formula; space group; system; observed; theory; calculated Eg [eV]
tetragonal KMgBi; P4/nmm; -; band gap 0.02 eV (single crystal, 5.2 K, scanning tunnelling spectroscopy); HSE06; 0.98
tetragonal TeO2; P-42_1m; -; TeO2 (amorphous): optical gap 3.79 eV (UV optical absorption); G0W0 with spin-orbit coupling; 4.46
tetragonal Li2Si3B2O10; I-42d; -; -; HSE06; 8.34
monoclinic LuHfO3F; P2_1; -; -; HSE06; 5.82
hexagonal ReZn; P6_3/mmc; -; -; r2SCAN; 0.00
YAl2AsSe6; P1; -; -; DD-r2SCANH with spin-orbit coupling; 2.68
monoclinic K2AgIn3Se6; C2/c; -; -; HSE06; 2.10
cubic Mg3AsCl3; Pm-3m; start: r²SCAN; -; GW (G0W0 from r2SCAN); 4.26
orthorhombic ordered Sr0.5Ca0.5NiP; Aea2; -; -; r2SCAN; 0.00
trigonal WSeS; P-3m1; -; WSeS (P3m1): optical gap 1.9 eV (film, 1 layer, 0 K, photoluminescence); HSE06; 1.39
orthorhombic La2NiOsSi6; Amm2; -; -; PBEsol; 0.00
orthorhombic CaZn; Cmcm; -; -; r2SCAN; 0.00
rhombohedral ordered K0.5Na0.5VO3; R-3; -; -; r2SCAN; 2.95
Lu3YSn2C2; P3m1; -; -; r2SCAN; 0.00
monoclinic Sc4CI4Cl; C2/m; -; -; r2SCAN+rVV10; 0.00
CaGeP2; I-42d; -; -; HSE06; 1.51
rhombohedral Ba2NBr; R-3m; -; -; DD-r2SCANH with spin-orbit coupling; 2.44
orthorhombic LiSn2; Cmce; ISPIN = 1; -; r2SCAN; 0.00
CaCl2F8; I422; -; -; r2SCAN; 3.82
Ba3GeS5; Pnma; -; band gap 3.0 eV (orthorhombic, single crystal); HSE06; 3.17
hexagonal LiMgGa; P-62m; -; -; PBE; 0.00
Rb3KPd2O4; Pmm2; -; -; HSE06; 2.98
tetragonal Ca3H4Br2; I4/mmm; -; -; r2SCAN+rVV10; 2.18
tetragonal BiNbO4; I4_1/a; -; BiNbO4 (phase not stated): band gap 2.6 eV; HSE06; 4.02